DFT results

Q: What does MACE-MPA-0 (machine-learned potential) give for monoclinic LuY3B4 (No. 8)?
A: The cell volume per atom is 18.3 Å3/atom.

Task: estimate the DFT (r2SCAN) result for monoclinic Ta2NiS2O4 (No. 8).
Answer: cell volume per atom 14.4 Å3/atom

Task: estimate the DFT (PBEsol) result for tetragonal CuAl3Co6W2 (No. 107).
Answer: cell volume per atom 11.6 Å3/atom

Q: What does MACE-MPA-0 (machine-learned potential) give for zinc-blende LiF (F-43m)?
A: The cell volume per atom is 10.9 Å3/atom.
Measurements on LiF (Fm-3m) find a volume of 8.17 Å³/atom (diffraction).

Q: What does vdW-DF3-opt2 give for tetragonal Cu3TiS4 (No. 121)?
A: The cell volume per atom is 18.3 Å3/atom.

Task: estimate the DFT (PBEsol) result for Mg2SnGeSe6 (R3).
Answer: cell volume per atom 23.2 Å3/atom

Q: What does r²SCAN+rVV10 give for W2Ti3C5 (P-6m2)?
A: The cell volume per atom is 10.5 Å3/atom.

Q: What does DFT (r2SCAN) give for tetragonal Ga3N2P (No. 119)?
A: The cell volume per atom is 14.0 Å3/atom.

Q: What does HISS give for monoclinic TlSbF4 (No. 5)?
A: The cell volume per atom is 21.2 Å3/atom.
As measured, TlSbF4 (P21/c) has a volume of 18.04 Å³/atom (diffraction).

Task: estimate the DFT-LDA result for tetragonal ZnCaBa (No. 123).
Answer: cell volume per atom 32.6 Å3/atom

Task: estimate the MACE-MPA-0+D3(BJ) (machine-learned potential) result for monoclinic SnGe2Se6 (No. 15).
Answer: cell volume per atom 27.1 Å3/atom

Task: estimate the GFN1-xTB (tight binding) result for tetragonal Pt8Re (No. 139).
Answer: cell volume per atom 17.3 Å3/atom

Task: estimate the DFT (r2SCAN) result for Ga3Al3P4Sb2 (Pmm2).
Answer: cell volume per atom 23.0 Å3/atom

Q: What does DFT (r2SCAN) give for monoclinic ordered Zr0.5Ti0.5O2 (No. 5) (-1.5% biaxial strain in the (001) plane)?
A: The cell volume per atom is 12.8 Å3/atom.

Task: estimate the DFT (r2SCAN) result for monoclinic bismuth tetroxide (No. 15) (-1.6% uniaxial strain along [100]).
Answer: cell volume per atom 14.2 Å3/atom
When unstrained BiO2 (C2/c) is measured, the volume is 13.98 Å³/atom (diffraction).

Task: estimate the DFT (r2SCAN) result for tetragonal ordered Cs0.5K0.5CaAs (No. 99).
Answer: cell volume per atom 35.5 Å3/atom

Q: What does MS-B86bl give for cubic AlIrNb6 (No. 200)?
A: The cell volume per atom is 17.0 Å3/atom.

Task: estimate the SevenNet-0 (machine-learned potential) result for Ga7PSb6 (I-4m2).
Answer: cell volume per atom 28.5 Å3/atom

Q: What does MACE-MPA-0 (machine-learned potential) give for cubic Zr2Al2O7 (No. 227)?
A: The cell volume per atom is 11.4 Å3/atom.

Task: estimate the vdW-DF3-opt1 result for NiAs-type titanium monoarsenide (at 8 GPa).
Answer: cell volume per atom 16.4 Å3/atom

Q: What does PET-OMat-S (machine-learned potential) give for monoclinic cadmium(II) telluride (No. 8)?
A: The cell volume per atom is 36.4 Å3/atom.
As measured, CdTe (F-43m) has a volume of 34.01 Å³/atom (diffraction).

Q: What does DFT (r2SCAN) give for tetragonal Ni2RuFeY4 (No. 139) (-2.25% biaxial strain in the (110) plane)?
A: The cell volume per atom is 18.5 Å3/atom.

Q: What does DFT (PBEsol) give for trigonal Mg3Zn3Se5Te (No. 156)?
A: The cell volume per atom is 25.2 Å3/atom.

Q: What does rev-vdW-DF2 give for CsCl-type FeCo (+1.2% biaxial strain in the (110) plane)?
A: The cell volume per atom is 11.4 Å3/atom.
Experiment gives unstrained FeCo (Pm-3m) a volume of 11.66 Å³/atom (diffraction).